Calculated properties

monoclinic PbSn3O4 (space group Cm), pressure: 2 GPa | rev-vdW-DF2 | lattice parameter along the a axis: 4.987 angstrom | length of lattice vector b: 4.698 angstrom | unit-cell edge length c: 11.67 angstrom | ρ: 7.617 g/cm^3 | average nearest-neighbour interatomic distance: 2.166 angstrom | shortest Sn–neighbor distance in the first coordination shell: 2.115 angstrom
trigonal ordered Mg0.25Zn0.75O (space group P3m1), (11-20) biaxial strain, ε = -2.4% | optB88-vdW | theoretical band-gap energy: 1.39 eV; vs experimental value: Mg0.25Zn0.75O (alloy, P63mc): band gap 3.83 eV (film, optical absorption)
tetragonal Na4TaO4 (space group I4/m) | SevenNet-0 (machine-learned potential) | E_form: -1.82 eV atom⁻¹
ZrTi2N3 (space group P-3m1), P3m1 order with 17% unlike pairs | PET-OMat-S (machine-learned potential) | cell volume per atom: 10.5 Å^3/atom
tetragonal Sr2Pd4As2SbP (space group P4mm), (100) biaxial strain, ε = +2.4% | revPBE | electronic DOS in a window of about ±0.2 eV centered on the Fermi energy: 0.446 states/eV per atom
rhombohedral ordered Sc0.5In0.5N (space group R-3m) | GGA-PBEsol | hole effective mass (harmonic mean over directions): 0.403 m_e | Hill-averaged shear modulus GH: 110.5 GPa | polycrystalline Young's modulus (Hill): 279.0 GPa | elastic stiffness c11: 384.6 GPa | elastic stiffness c12: 113.8 GPa
rhombohedral ordered AlTe0.5Se0.5 (space group R3m) | LDA | conduction-band effective mass: 0.33 m_e
trigonal Ge3C (space group P3m1) | GFN1-xTB (tight binding) | lowest zone-center optical phonon frequency (negative if imaginary): 42.43 cm^-1
α-Ti (space group P6_3/mmc) | MS2 | DOS at EF: 0.822 states/eV per atom | energy relative to the P6/mmm phase: 0.15 meV per atom
rhombohedral Li2CuAlAs2 (space group R3m), pressure: 5 GPa | GGA-PBEsol | electronic DOS in a window of about ±0.2 eV centered on the Fermi energy: 0.074 states/eV per atom
CuAu-I ordered In0.5Ga0.5As (space group P-4m2), -1.5% [110] uniaxial strain | PET-MAD-S 1.6 (machine-learned potential) | strain energy: 0.904 meV per atom | uniaxial normal stress (compression negative): -0.784 GPa
hexagonal MoReTe4 (space group P-6m2) | PBE+D3(BJ) | cell volume per atom: 24.2 Å^3/atom
rhombohedral Sn7C3Ge4 (space group R3m) | GGA-PBE | cell volume per atom: 23.8 Å^3/atom
monoclinic Rb2TaNbO6 (space group Pm) | GGA-PBEsol | conduction-band effective mass: 0.53 m_e
tetragonal Pb2TiMnO6 (space group P4/mmm), uniaxial strain ∥ [110]: -2.4%, transverse dimensions constant | LDA | electronic DOS in a window of about ±0.2 eV centered on the Fermi energy: 0.150 states/eV per atom | spin polarisation in the vicinity of the Fermi level: 76.34 % | largest atomic spin magnetic moment: 2.513 Bohr magnetons | strain energy: 7.757 meV per atom | uniaxial normal stress (compression negative): -8.938 GPa
rhombohedral BiAlO3 (space group R3c) | GGA-PBEsol | cell volume per atom: 11.0 Å^3/atom